Q: What does r2SCAN give for SrGeO4H2 (I-42d)?
A: The ΔE_f is -1.97 eV atom⁻¹.

Q: What does r2SCAN give for K2Zn3O4 (C2/c)?
A: The ΔE_f is -1.59 eV atom⁻¹.

Q: What does r2SCAN+U give for brownmillerite Ca2FeGaO5?
A: The ΔE_f is -2.60 eV atom⁻¹.

Q: What does r2SCAN give for PSeU (P4/nmm, #129)?
A: The ΔE_f is -1.31 eV atom⁻¹.

Q: What does r2SCAN give for AgAlCr4Se8 (F-43m, #216)?
A: The ΔE_f is -0.82 eV atom⁻¹.

Q: What does r2SCAN+rVV10 give for InSbSe (Cm, #8)?
A: The ΔE_f is -0.41 eV atom⁻¹.

Q: What does r2SCAN give for Eu2FeH6 (Fm-3m)?
A: The ΔE_f is -0.58 eV atom⁻¹.

Q: What does r2SCAN give for Ag2In2S6Si (Cc, #9)?
A: The ΔE_f is -0.64 eV atom⁻¹.

Task: estimate the r2SCAN+U result for CaO6V4 (P21/m, #11).
Answer: ΔE_f -2.54 eV atom⁻¹

Q: What does r2SCAN give for Ba2CuO2Cl (R-3m)?
A: The ΔE_f is -2.36 eV atom⁻¹.

Q: What does r2SCAN give for hemimorphite (Zn4Si2O7(OH)2·H2O)?
A: The ΔE_f is -1.88 eV atom⁻¹.
Measurements on it find a formation enthalpy of -3865 kJ/mol for Zn4Si2H4O10 (298.15 K, melt solution calorimetry).

Q: What does r2SCAN+U+rVV10 give for CdI2-type vanadium(II) chloride?
A: The ΔE_f is -1.62 eV atom⁻¹.
Experiment gives it a formation enthalpy of -110 kcal/mol (CdI2 type, 298 K).

Task: estimate the r2SCAN+U result for Co3(BO3)(PO4) (cobalt borate phosphate) (Cm, #8).
Answer: ΔE_f -1.99 eV atom⁻¹

Q: What does r2SCAN give for BiNi2O10Sr5 (I4/mmm, #139)?
A: The ΔE_f is -2.20 eV atom⁻¹.

Task: estimate the r2SCAN+rVV10 result for NbTe3 (Cmcm, #63).
Answer: ΔE_f -0.43 eV atom⁻¹

Task: estimate the r2SCAN result for Ge2LaO7Sc (C2, #5).
Answer: ΔE_f -2.78 eV atom⁻¹

Q: What does r2SCAN give for As2GaLiNa2 (Cmce, #64)?
A: The ΔE_f is -0.69 eV atom⁻¹.

Task: estimate the r2SCAN+U result for FeO6P2 (C2/c, #15).
Answer: ΔE_f -2.29 eV atom⁻¹

Task: estimate the r2SCAN result for NaNb3O8 (Ibam).
Answer: ΔE_f -2.83 eV atom⁻¹

Q: What does r2SCAN give for Ca2CuFeO3S (P4/nmm, #129)?
A: The ΔE_f is -2.11 eV atom⁻¹.

Task: estimate the r2SCAN+U result for NiGeTeO6 (P-31c).
Answer: ΔE_f -1.43 eV atom⁻¹

Q: What does r2SCAN+rVV10 give for Al4CdSSb4 (R3m, #160)?
A: The ΔE_f is -0.36 eV atom⁻¹.

Q: What does r2SCAN give for AgAuIn2O4 (P-6m2, #187)?
A: The ΔE_f is -1.21 eV atom⁻¹.

Q: What does r2SCAN+rVV10 give for lucabindiite (As4ClKO6)?
A: The ΔE_f is -1.48 eV atom⁻¹.

Q: What does r2SCAN give for BaO4Sr3 (Pm-3m, #221)?
A: The ΔE_f is -2.88 eV atom⁻¹.

Q: What does r2SCAN give for BaNd2O4 (Pnma, #62)?
A: The ΔE_f is -3.39 eV atom⁻¹.

Q: What does r2SCAN give for perite BiClO2Pb?
A: The ΔE_f is -1.43 eV atom⁻¹.

Q: What does r2SCAN+rVV10 give for AsSbSr2Zn (Cmc21, #36)?
A: The ΔE_f is -1.08 eV atom⁻¹.

Q: What does r2SCAN+rVV10 give for Ca3P2 (calcium phosphide) (C2/m, #12)?
A: The ΔE_f is -1.33 eV atom⁻¹.
As measured, Ca3P2 (phase not stated) has a formation enthalpy of -506.5 kJ/mol (298 K, relative to white phosphorus).

Task: estimate the r2SCAN result for LaCu2F6 (C2/m).
Answer: ΔE_f -2.79 eV atom⁻¹

Q: What does r2SCAN give for LaAlH6 (R-3m)?
A: The ΔE_f is -0.43 eV atom⁻¹.

Q: What does r2SCAN+U give for Sr2FeNbO6 (P21/c)?
A: The ΔE_f is -2.95 eV atom⁻¹.